Within r²SCAN+D3(BJ)-ATM+SOC, a vanadium-for-Zr substitution (12-fold site) in Zr5Te4 in I4/m (1 in 15) is found to have a density of states within about 0.4 eV of the Fermi energy of 0.587 states/eV per atom.
Mg2HfFeRh4 in P4/mmm was studied in SOGGA, where its density of states within about 0.4 eV of the Fermi energy equals 0.364 states/eV per atom, its near-E_F spin polarization equals -3.47 % and its largest atomic spin magnetic moment equals 3.214 μB.
SrHgGeSe4 in Ama2 was studied in hybrid DFT (HSE06), where its calculated maximum gap around the Fermi energy equals 2.069 eV and its calculated HOMO-LUMO gap equals 2.069 eV. When SrHgGeSe4 (Ama2) is measured, the band gap is 2.42 eV (powder).
Within DD-PBE0, ZnSe in P4/nmm is found to have a calculated band gap E_g of 2.7 eV. Experiment gives ZnSe (sphalerite, F-43m) a band gap of 2.58 eV (at Γ).
A neutral vacancy on the F sublattice (site 1 of 2) in Ba2AuTe2F2 in P-4m2 (28-atom cell) was studied in DFT (r2SCAN), where its average nearest-neighbor outward relaxation at the defect site equals 0.211 Å and its largest atomic shift in the host crystal equals 0.220 Å.
Within DFT (PBEsol), Ca3CuRhO6 in C2/c is found to have a calculated HOMO-LUMO gap of 0.000 eV.
A Mn-for-Ta substitution (site 3 of 3) in HfTa5C6 in C2/m (1 in 15) was studied in hybrid DFT (HSE06), where its density of states within about 0.4 eV of the Fermi energy equals 0.224 states/eV per atom, its near-E_F spin polarization equals 3.49 %, its net magnetic moment of the simulation cell (spin only) equals 4.245 μB and its largest atomic spin magnetic moment equals 4.030 μB.
A (11-20) slab of Co3PdNi2 in P-6m2 (3.8 Å film) was studied in DFT (PBEsol), where its surface energy σ equals 2.5 J/m².
A (100) slab of Hg2ZnTe3 in I-4m2 (9.0 Å film) was studied in DFT (r2SCAN), where its electron affinity (EA) equals 4.0 eV.
The (100) surface of Ti6CN2O3 in C2/m (6.4 Å film) was studied in HSE12, where its density of states within about 0.2 eV of the Fermi energy equals 0.296 states/eV per atom.
Zr5Se4 in I4/m was studied in DFT (r2SCAN), where its density of states within about 0.2 eV of the Fermi energy equals 0.628 states/eV per atom.
Within DFT (PBEsol), Ti4Nb3Pt2 in P-3m1 is found to have a lowest zone-centre optic mode frequency (negative when imaginary) of 94.15 cm^-1.
Within DFT (LDA), a 2D sheet of WMo2O8 in P-3m1 (1 layer) is found to have a density of states within about 0.2 eV of the Fermi energy of 0.243 states/eV per atom.
Within PET-OMat-S+D3(BJ) (machine-learned potential), AuGaS2 in Ibam is found to have an E_f of -0.5 eV atom⁻¹.
A Cu-for-Ir substitution in Mg4IrZn in I4/mcm (1 in 8) was studied in DFT (PBEsol), where its substitution energy equals 1.0 eV.
PtPd8Zn2 in C2/m was studied in DFT (r2SCAN), where its volume per atom equals 15 Å³/atom.
Within MS-PBEl, a 2D sheet of HfNbSn2S8 in Pm (2 layers) (remark: doubtful) is found to have a work function Φ of 5.6 eV.
Neutral antisite Fe on the Cr sublattice (next to 4 Al and 4 Cr) in Cr2FeAl in F-43m (32-atom cell) was studied in DFT (r2SCAN) (remark: doubtful), where its density of states within about 0.4 eV of the Fermi energy equals 0.751 states/eV per atom, its near-E_F spin polarization equals -74.49 %, its net magnetic moment of the simulation cell (spin only) equals 8.634 μB and its largest atomic spin magnetic moment equals 3.026 μB.
ZrW2O8 in C2/m was studied in evGW0@r²SCAN, where its median optical transition energy E_med equals 9.230 eV.
A neutral vacancy on the Hf sublattice (site 2 of 2) in Hf2GaC in R3m (28-atom cell) was studied in hybrid DFT (HSE06), where its density of states within about 0.4 eV of the Fermi energy equals 0.336 states/eV per atom.
Within DFT (PBEsol), TiVMo2Pd2 in Imma is found to have an E_f of -0.3 eV atom⁻¹.
Within MEAM (force field), a (311) slab of Cu3Au-type MnNi3 (4.2 Å film) is found to have a surface energy σ of 2.0 J/m².
Within MS-B86bl, a Pb-for-In substitution in rocksalt InTe (1 in 16) (remark: doubtful: it includes the strain energy of another functional's geometry) is found to have a substitution energy of 0.0 eV.
Within HSE12s, a (010) slab of Li2O in Pnma (4.6 Å film) is found to have a VBM depth below vacuum of 4.9 eV.